According to DFT (PBEsol), the (11-20) surface of CoCu [P-6m2] (4.9 Å film) has a work function of 4.5 eV.
At the DFT (PBE) level, a (100) film of HfO2 (about 10 Å thick, with Se for the outermost O) shows an ionization potential of 5.7 eV.
According to DFT (PBE), MgMn₂Ir [Ama2] (remark: not the ground state) has a lattice constant a of 4.485 Å, a lattice constant b of 9.659 Å, a lattice constant c of 5.565 Å, a density of 8.993 g/cm³, a mean distance to the nearest neighbour of 2.689 Å and a shortest distance between two atoms of 2.671 Å.
According to optB88-vdW, the CoNiCu (010) surface [Imm2] (slab thickness = 8.8 Å) has a surface energy of 2.4 J/m2.
According to PET-OMat-S (machine-learned potential), Nb4Ta2C3 [C2/m] has a volume of 14 Å³/atom.
Measurements on MgF2 (P42/mnm) find a formation enthalpy of -1102 kJ/mol (sellaite, 298 K). According to DFT (LDA), tetragonal MgF₂ has a formation energy of -3.8 eV/atom.
At the DFT (PBEsol) level, a neutral Se vacancy in chalcopyrite LiInSe2 [I-42d] (32-atom cell) shows a mean outward shift of the defect site's first shell of neighbours of -0.018 Å and a largest shift of a host atom of 0.615 Å.
When Sb2SeTe2 (alloy, R-3m) is measured, the band gap is 0.24 eV (300 K, infrared transmission). At the r2SCAN+D4 level, Sb2SeTe2 [R3m] shows a calculated smallest direct gap of 0.550 eV.
Measurements on AlSb (F-43m) find a bulk modulus of 58.2 GPa. At the PET-OMat-S (machine-learned potential) level, zinc-blende AlSb shows a bulk modulus of 49 GPa.
At the DFT (PBEsol) level, a P atom occupying a Te lattice site (PTe) in a sheet of WTe₂ (1 out of 24) (remark: doubtful) shows a work function of 4.7 eV.
According to DFT (PBEsol), the B2 RbI (110) surface (slab thickness = 9.2 Å) has a surface energy of 0.1 J/m2.
At the DFT (PBE) level, an Al atom occupying a Ni lattice site (AlNi) in PtNiSi₂ [Pmn2₁] (1 out of 8) shows a substitution energy of 1.6 eV.
In the lab, CdO (Fm-3m) shows a volume of 12.94 Å³/atom (diffraction). According to RPBE, rock-salt CdO has a volume of 14 Å³/atom.
According to hybrid DFT (HSE06), a Cl atom occupying an O lattice site (ClO) (site 3 of 3) in Ta₂O₅ [Pmmn] (5% Cl doping) (remark: doubtful) has a net spin moment of the cell of 0.000 μB and a largest spin moment on one atom of 0.000 μB.
At the DFT (PBEsol) level, an As atom occupying a S lattice site (AsS) in MnS [R3̄m] (1 out of 14) (remark: doubtful) shows a net spin moment of the cell of 0.005 μB and a largest spin moment on one atom of 3.937 μB.
According to DFT (PBEsol), a neutral Ge-on-Si antisite (site 1 of 2) in SnGe9Si2 [P3m1] (36-atom cell, from the pure elements) has a formation energy of -0.1 eV.